Computed values

| Crystal | Symmetry | System | Theory | Result | measured |
|---|---|---|---|---|---|
| Cu₇Zn | P2/m | - | MACE-MPA-0 (machine-learned potential) | softest optical mode frequency at q = 0 (negative if unstable) 71.17 cm-1 | - |
| Ga₅AlP₅Sb | P3m1 | - | PET-OMat-S (machine-learned potential) | softest optical mode frequency at q = 0 (negative if unstable) 39.25 cm-1 | - |
| La2MnCoSi2 | P-4m2 | - | SevenNet-0 (machine-learned potential) | softest optical mode frequency at q = 0 (negative if unstable) 65.28 cm-1 | - |
| ZnSnO3 | R3m | +1.2% biaxial strain in the (0001) plane | DFT (LDA) | softest optical mode frequency at q = 0 (negative if unstable) 123.7 cm-1 | - |
| WSeTe | - | sheet, uniaxially strained by +2.25% along a shortest lattice vector | Stillinger-Weber (force field) | softest optical mode frequency at q = 0 (negative if unstable) 130.3 cm-1 | - |
| HfO₂ | - | sheet | DFT (PBE) | softest optical mode frequency at q = 0 (negative if unstable) 272.5 cm-1 | - |
| HfCl4 | P2/c | - | PBE+D3(BJ) | softest optical mode frequency at q = 0 (negative if unstable) 39.46 cm-1; average high-frequency dielectric constant 3.241; zero-frequency electronic refractive index (directional average) 1.800 | - |
| ordered InTe₀.₅Se₀.₅ | R3m | - | PET-OMAD-S+D3(BJ) (machine-learned potential) | softest optical mode frequency at q = 0 (negative if unstable) 34.30 cm-1 | - |
| ZrS₂ | - | sheet, -1% in-plane biaxial strain | DFT (LDA) | softest optical mode frequency at q = 0 (negative if unstable) 164.1 cm-1 | - |
| diamond (C) | - | uniaxially strained by -2% along [001] | MACE-MPA-0 (machine-learned potential) | softest optical mode frequency at q = 0 (negative if unstable) 1169 cm-1 | - |
| Ti₂NbMoC₄ | P2/m | - | PET-MAD-S 1.6 (machine-learned potential) | softest optical mode frequency at q = 0 (negative if unstable) 63.31 cm-1 | - |
| RbNaPb₂Br₆ | P4/mmm | - | SevenNet-l3i5 (machine-learned potential) | softest optical mode frequency at q = 0 (negative if unstable) -54.72 cm-1 | - |
| HfSSe | P3m1 | - | PBE+D3(BJ) | softest optical mode frequency at q = 0 (negative if unstable) 108.2 cm-1; average high-frequency dielectric constant 11.01 | HfSSe (CdI2 type, P-3m1): electronic permittivity = 9.8 (in the basal plane, 298 K, infrared reflectance) |
| vacancy-ordered double perovskite Rb₂PtCl₆ | - | - | DFT (PBEsol) | softest optical mode frequency at q = 0 (negative if unstable) 48.47 cm-1; average high-frequency dielectric constant 3.355; zero-frequency electronic refractive index (directional average) 1.832; linear birefringence (e-ray index minus o-ray index) 0.000 | refractive index = 1.817 (powder, at 589 nm, grain immersion in white light) |
| InAlPAs | P3m1 | - | DFT (PBEsol) | softest optical mode frequency at q = 0 (negative if unstable) 62.54 cm-1 | - |
| CdHfSi₂O₇ | C2 | - | MACE-MPA-0 (machine-learned potential) | softest optical mode frequency at q = 0 (negative if unstable) 17.78 cm-1 | - |
| ordered InSb₀.₅P₀.₅ | P4̄m2 | - | PET-OMAD-S (machine-learned potential) | softest optical mode frequency at q = 0 (negative if unstable) 50.09 cm-1 | - |
| Cs₂PtCl₆ | Fm3̄m | uniaxially strained by -0.75% along [001] | DFT (PBE) | softest optical mode frequency at q = 0 (negative if unstable) 42.14 cm-1; average high-frequency dielectric constant 2.928; zero-frequency electronic refractive index (directional average) 1.711; linear birefringence (e-ray index minus o-ray index) 0.000 | unstrained Cs2PtCl6 (cubic I1_1, Fm-3m): refractive index = 1.757 (at 589 nm) |
| ordered Sn₀.₂Si₀.₈C | P3m1 | - | DFT (PBEsol) | softest optical mode frequency at q = 0 (negative if unstable) 99.74 cm-1 | - |
| ZnAl₂S₄ | - | sheet | revPBE | softest optical mode frequency at q = 0 (negative if unstable) 45.56 cm-1 | - |
| Mo₃Ni₂Al₄ | C222 | - | EAM (force field) | softest optical mode frequency at q = 0 (negative if unstable) 41.65 cm-1 | - |
| CuH | P63mc | -1% biaxial strain in the (10-10) plane | CHGNet 0.3.0 (machine-learned potential) | softest optical mode frequency at q = 0 (negative if unstable) 15.27 cm-1 | - |
| Pt3NiTi2Si2 | Pm | - | SevenNet-l3i5 (machine-learned potential) | softest optical mode frequency at q = 0 (negative if unstable) 51.24 cm-1 | - |
| Cd3HgZn2Te6 | P3m1 | - | PET-MAD-S 1.6 (machine-learned potential) | softest optical mode frequency at q = 0 (negative if unstable) 14.44 cm-1 | - |
| ScInGaN₃ | P3m1 | - | PET-OMAD-S (machine-learned potential) | softest optical mode frequency at q = 0 (negative if unstable) 111.7 cm-1 | - |
| BiBr | C2/m | using the BiI cell parameters | rVV10 | softest optical mode frequency at q = 0 (negative if unstable) 15.47 cm-1 | - |
| Mg3P2 | Pn-3m | +1.5% biaxial strain in the (111) plane, other dimensions held | DFT (PBE) | softest optical mode frequency at q = 0 (negative if unstable) 25.85 cm-1 | - |
| Pt₂Pd₂GeSi₃ | Pm | - | PET-MAD-S 1.6 (machine-learned potential) | softest optical mode frequency at q = 0 (negative if unstable) 58.78 cm-1 | - |
| ZrVO₄ | Pmc2₁ | - | PET-OMat-S (machine-learned potential) | softest optical mode frequency at q = 0 (negative if unstable) 25.96 cm-1 | - |
| Zn₂PI | P3m1 | - | MACE-MPA-0+D3(BJ) (machine-learned potential) | softest optical mode frequency at q = 0 (negative if unstable) 29.21 cm-1 | - |
| ordered WSe₀.₅Te₁.₅ | P3m1 | - | optB88-vdW | softest optical mode frequency at q = 0 (negative if unstable) 18.80 cm-1 | - |
| SrYGaO4 | I4mm | - | MACE-MPA-0+D3(BJ) (machine-learned potential) | softest optical mode frequency at q = 0 (negative if unstable) -71.40 cm-1 | - |